Computed values

crystal	symmetry	system	method	remark	result	measured
YWO4	Cmmm	-3% (001) biaxial strain, out-of-plane dimension fixed	hybrid DFT (HSE06)	-	density of states N(E) averaged over approximately E_F ± 0.2 eV 0.341 states/eV per atom; strain-induced change in total energy 31.62 meV atom⁻¹; mean in-plane stress σ_∥ (positive = tensile) -13.71 GPa	-
Ru3Cu2Ag	P3m1	constrained to the Ru3Ir2Ag lattice	LDA (VWN)	-	density of states N(E) averaged over approximately E_F ± 0.2 eV 1.110 states/eV per atom; maximum atom-resolved spin moment 0.000 μB	-
Ru2PtAl3	Cmmm	at p = 1.5 GPa	DFT (r2SCAN)	-	density of states N(E) averaged over approximately E_F ± 0.2 eV 0.217 states/eV per atom	-
FeSi-type PdAl	-	+0.75% shear deformation between [110] and [001]	DFT (r2SCAN)	-	density of states N(E) averaged over approximately E_F ± 0.2 eV 0.255 states/eV per atom; strain-induced change in total energy 0.180 meV atom⁻¹; σ_shear 0.542 GPa	-
MnFe2In	Fm-3m	-	WC	doubtful	density of states N(E) averaged over approximately E_F ± 0.2 eV 1.674 states/eV per atom; mean carrier speed at the Fermi energy 1.372 10⁵ m/s; spin polarization near the Fermi level 21.41 %; maximum atom-resolved spin moment 2.131 μB	-
Au2AgPd3In2	C222	-	vdW-DF2	-	density of states N(E) averaged over approximately E_F ± 0.2 eV 0.420 states/eV per atom	-
MoAs	P-6m2	-	DFT (LDA)	-	density of states N(E) averaged over approximately E_F ± 0.2 eV 0.445 states/eV per atom; mean carrier speed at the Fermi energy 5.595 10⁵ m/s	-
VNi5	P4/mmm	-	WC	-	density of states N(E) averaged over approximately E_F ± 0.2 eV 1.484 states/eV per atom; spin polarization near the Fermi level -48.16 %; maximum atom-resolved spin moment 0.651 μB	-
YCuC2	Amm2	-	DFT-PBEsol	-	density of states N(E) averaged over approximately E_F ± 0.2 eV 0.217 states/eV per atom; mean carrier speed at the Fermi energy 5.396 10⁵ m/s; orientationally averaged unscreened plasma frequency 3.956 eV; mean ρ_0 × λ over crystal directions 19.09 10⁻¹⁶ Ω m²	-
ScPt3Al2	P4/mmm	-	DFT (LDA)	-	density of states N(E) averaged over approximately E_F ± 0.2 eV 0.453 states/eV per atom	-
Ir5Pt3	P4/mmm	-	optB88-vdW	-	density of states N(E) averaged over approximately E_F ± 0.2 eV 1.369 states/eV per atom	-
TaRu5Al4	P4/mmm	-	BEEF-vdW	-	density of states N(E) averaged over approximately E_F ± 0.2 eV 0.610 states/eV per atom	-
Ca2CuAl3	R-3m	-	DFT-PBEsol	-	density of states N(E) averaged over approximately E_F ± 0.2 eV 0.509 states/eV per atom; polycrystalline shear modulus in the Voigt-Reuss-Hill approximation 46.19 GPa; Hill-averaged Young's modulus 111.5 GPa; second-order elastic constant C11 128.9 GPa; second-order elastic constant C12 33.60 GPa; second-order elastic constant C13 29.02 GPa	-
NbIr3	Pm-3m	-	rVV10	-	density of states N(E) averaged over approximately E_F ± 0.2 eV 0.414 states/eV per atom; mean carrier speed at the Fermi energy 5.818 10⁵ m/s	-
NaO3	P21	-0.5% [001] uniaxial strain	r2SCAN+rVV10	-	density of states N(E) averaged over approximately E_F ± 0.2 eV 1.122 states/eV per atom; strain-induced change in total energy 0.051 meV atom⁻¹; uniaxial tensile stress (negative in compression) -0.141 GPa	-
Ag2AuSn2	P3m1	constrained to the Pd2AuSn2 lattice	WC	-	density of states N(E) averaged over approximately E_F ± 0.2 eV 0.344 states/eV per atom	-
CaLaIn4	Imm2	-	DFT (r2SCAN)	-	density of states N(E) averaged over approximately E_F ± 0.2 eV 0.509 states/eV per atom	-
MnMoF6	R-3	-	r2SCAN+rVV10	-	density of states N(E) averaged over approximately E_F ± 0.2 eV 0.617 states/eV per atom; spin polarization near the Fermi level 100 %; maximum atom-resolved spin moment 4.262 μB	-
AuSn2	R-3m	-	hybrid DFT (HSE06)	doubtful	density of states N(E) averaged over approximately E_F ± 0.2 eV 0.480 states/eV per atom; mean carrier speed at the Fermi energy 10.52 10⁵ m/s	-
CrB-type YSi	Cmcm	+1.5% biaxial strain in the (100) plane	DFT-PBEsol	-	density of states N(E) averaged over approximately E_F ± 0.2 eV 0.566 states/eV per atom; mean carrier speed at the Fermi energy 4.156 10⁵ m/s; strain-induced change in total energy 5.599 meV atom⁻¹; mean in-plane stress σ_∥ (positive = tensile) 2.703 GPa	-
Au5Sn	C2/m	-	hybrid DFT (HSE06)	-	density of states N(E) averaged over approximately E_F ± 0.2 eV 0.225 states/eV per atom	-
Sc3ZnAl2	P4/mmm	+3% biaxial strain in the (110) plane, other dimensions held	DFT-PBEsol	-	density of states N(E) averaged over approximately E_F ± 0.2 eV 0.594 states/eV per atom; strain-induced change in total energy 20.00 meV atom⁻¹; mean in-plane stress σ_∥ (positive = tensile) 5.384 GPa	-
MgSc2Rh	P4mm	at 6 GPa	HISS	-	density of states N(E) averaged over approximately E_F ± 0.2 eV 0.296 states/eV per atom; spin polarization near the Fermi level 66.32 %; maximum atom-resolved spin moment 0.605 μB	-
Fe3MnCo2	Cmmm	-	DFT-PBEsol	doubtful	density of states N(E) averaged over approximately E_F ± 0.2 eV 1.176 states/eV per atom; spin polarization near the Fermi level 4.08 %; polycrystalline shear modulus in the Voigt-Reuss-Hill approximation 145.7 GPa; Hill-averaged Young's modulus 352.4 GPa; maximum atom-resolved spin moment 2.203 μB; ν (Hill average) 0.209	-
Al4BSb5	R3m	-	DFT (LDA)	-	density of states N(E) averaged over approximately E_F ± 0.2 eV 0.033 states/eV per atom	-
MnGe	P6/mmm	constrained to the MnSn lattice	r2SCAN+rVV10	-	density of states N(E) averaged over approximately E_F ± 0.2 eV 0.738 states/eV per atom; spin polarization near the Fermi level -35.07 %; maximum atom-resolved spin moment 3.673 μB	unstrained MnGe (B20 cubic, P213): ordered moment 1.83 μB (for Mn, 10 K, neutron powder diffraction)
Pb2Ge3C	Cm	at p = 4 GPa	DFT-PBEsol	-	density of states N(E) averaged over approximately E_F ± 0.2 eV 0.131 states/eV per atom	-
Zr4Ge2CN	P-3m1	-	DFT (LDA)	-	density of states N(E) averaged over approximately E_F ± 0.2 eV 0.356 states/eV per atom	-
V6RuCo	Pm-3	-	DFT (r2SCAN)	-	density of states N(E) averaged over approximately E_F ± 0.2 eV 0.765 states/eV per atom	-
ScCoZn	Imma	-	DFT-PBEsol	-	density of states N(E) averaged over approximately E_F ± 0.2 eV 0.697 states/eV per atom; polycrystalline shear modulus in the Voigt-Reuss-Hill approximation 62.33 GPa; Hill-averaged Young's modulus 161.6 GPa; ν (Hill average) 0.296; polycrystalline longitudinal sound velocity 5.724 km s⁻¹; transverse wave speed c_T in a polycrystalline solid 3.082 km s⁻¹	-
Ce3CrN	Pm-3m	on the lattice of Ce3AlN	DFT (r2SCAN)	-	density of states N(E) averaged over approximately E_F ± 0.2 eV 1.287 states/eV per atom; spin polarization near the Fermi level 17.90 %; maximum atom-resolved spin moment 4.266 μB	-
ScAu4	I4/m	+0.8% [110] uniaxial strain	LAK	-	density of states N(E) averaged over approximately E_F ± 0.2 eV 0.278 states/eV per atom	-